Computed values

AuHO₂, 2D form by PW91 (remark: doubtful) → computed E_gap 1.25 eV
InAlPSb [#115] by DFT-PBEsol → wavenumber of the lowest-lying optical phonon at the Brillouin zone centre (negative if imaginary) 46.34 1/cm
LiLaZn4Ge4 [P4mm] by DFT-PBEsol → ΔE_f -0.29 eV per atom
BaCaPd₂Si₂ [#25] by RPBE → ΔE_f -0.64 eV per atom
BaPbS₂ [#166], uniaxial [112̄0] strain of -3%, laterally clamped by DFT-PBEsol → nearest-neighbor distance averaged over all atoms 2.996 Å, smallest first-neighbour distance of lead 2.969 Å, longest center-to-vertex distance in the Pb coordination polyhedron 3.020 Å
CoNi₃SiGe₃ [#6], strained +4.5% in shear between [100] and [010] by MACE-MPA-0 (machine-learned potential) → E_strain 8.808 meV/atom, shear stress τ 4.755 GPa
HfPtSe4 [P2/m] by SevenNet-0+D3(BJ) (machine-learned potential) → ΔE_f -0.81 eV per atom
GaAlNAs [#25] by PET-OMat-S (machine-learned potential) → mean atomic volume 16.6 Å³ per atom
MgCdCl4, sheet by DFT-PBEsol → conduction band minimum below the vacuum level 3.65 eV
Fe5Co2PdNi2 [P4/mmm], at 4 GPa by vdW-DF-cx → density of states within about 0.2 eV of the Fermi energy 1.165 states/eV per atom, DOS spin polarization near E_F -74.91 %, max. atomic spin moment m_s 2.839 μB
In₃PAs₂ [#119] by GFN1-xTB (tight binding) → elastic stiffness c44 21.38 GPa, isotropic Poisson ratio (VRH) 0.366, Vickers hardness predicted by an empirical model 2.546 GPa, longitudinal wave speed c_L in a polycrystal 3.887 km/s, S-wave velocity of the polycrystalline material 1.787 km/s, Debye temperature from elastic constants 198.5 K
YScO₃ [#156] by SevenNet-l3i5+D3(BJ) (machine-learned potential) → mean atomic volume 12.4 Å³ per atom
ZrSi₃C₂Ge₂ [#160] by DFT-PBEsol → lattice parameter a 3.067 Å, c-axis length 43.74 Å, calculated density 4.819 g/cm3, nearest-neighbor distance averaged over all atoms 2.144 Å, smallest first-neighbour distance of silicon 1.852 Å, longest center-to-vertex distance in the Si coordination polyhedron 2.671 Å
W₃VS₄Se₄ [#187] by r2SCAN+rVV10 → net magnetization 0.07 μ_B/atom
SnGe5 [Imm2], +0.8% biaxial strain in the (100) plane by rev-vdW-DF2 → density of states within about 0.2 eV of the Fermi energy 0.063 states/eV per atom, E_strain 1.169 meV/atom, mean in-plane stress σ_∥ (positive = tensile) 0.889 GPa
Pb₂GeSe₃ [#164], +0.5% (101̄0) biaxial strain by DFT-PBEsol → c-axis length 10.37 Å, calculated density 7.700 g/cm3, nearest-neighbor distance averaged over all atoms 2.927 Å, smallest first-neighbour distance of germanium 2.828 Å, longest center-to-vertex distance in the Ge coordination polyhedron 2.836 Å, strain perpendicular to the (101̄0) plane -0.441 %
TiSnS₄ [#164], +2.4% (0001) biaxial strain by MACE-MPA-0+D3(BJ) (machine-learned potential) → wavenumber of the lowest-lying optical phonon at the Brillouin zone centre (negative if imaginary) 29.96 1/cm
Sc₅N₄P [#87], +1.5% (001) biaxial strain by DFT-PBE → lattice parameter a 7.498 Å, c-axis length 4.725 Å, calculated density 3.898 g/cm3, nearest-neighbor distance averaged over all atoms 2.226 Å, smallest first-neighbour distance of phosphorus 2.362 Å, longest center-to-vertex distance in the P coordination polyhedron 2.547 Å
ZrHfTi₂O₈ [#2], +1% (001) biaxial strain by DFT-PBE → longest center-to-vertex distance in the Ti coordination polyhedron 2.062 Å, strain perpendicular to the (001) plane -0.724 %
In₃GaSe₃S, 2D form, biaxially strained in plane by +0.75% by DFT-HSE06 → computed lowest direct bandgap 2.248 eV
Cs₂AuBiBr₆ [#123] by DFT-PBEsol → lattice parameter a 5.587 Å, c-axis length 11.47 Å, calculated density 5.341 g/cm3, nearest-neighbor distance averaged over all atoms 2.984 Å, smallest first-neighbour distance of gold 2.793 Å, longest center-to-vertex distance in the Au coordination polyhedron 2.887 Å
hexagonal LaCl₃ [#176] by CHGNet 0.3.0 (machine-learned potential) → mean atomic volume 27.5 Å³ per atom
monoclinic NiP2 [C2/c], +0.8% biaxial strain in the (100) plane by DFT (LDA) → E_strain 2.546 meV/atom, mean in-plane stress σ_∥ (positive = tensile) 3.630 GPa
NbSi₅C₆ [#156] by GFN1-xTB (tight binding) (remark: without LO-TO splitting) → top zone-centre optical mode 821 1/cm
Ga2SbAs [P-4m2], -3% biaxial strain in the (100) plane by DFT (LDA) → c-axis length 16.93 Å, calculated density 5.833 g/cm3, nearest-neighbor distance averaged over all atoms 2.477 Å, smallest first-neighbour distance of arsenic 2.422 Å, longest center-to-vertex distance in the As coordination polyhedron 2.462 Å, strain perpendicular to the (100) plane 2.162 %
tetragonal SrTiO₃ [#140] by rigid-ion Morse (force field) (remark: doubtful) → mean atomic volume 12.1 Å³ per atom [lab value: volume 11.84 Å³/atom (diffraction)]
SiO₂ [#20], uniaxial strain ε = +1% along [001] by BKS (force field) → E_strain 0.380 meV/atom, tension-positive uniaxial stress 0.795 GPa
Zn₃S₂Se [#119], -1% (001) biaxial strain by DFT-PBEsol → mean atomic volume 20.0 Å³ per atom
SbNbTe₄ [#65] by DFT-PBE → density of states within about 0.2 eV of the Fermi energy 0.472 states/eV per atom
NiB [#194] by WC → computed E_gap 0.00 eV [lab value: NiB (Cmcm): band gap 0 eV (metallic, no gap)]
Ba₂PbWO₆ [#87], lattice parameters set to Ba₂CaWO₆ values by DFT-PBE → m_h* (harmonic average over directions) 0.358 m0
W3MoS3Se5 [Cm] by PBE+D3(BJ) → computed E_gap 0.74 eV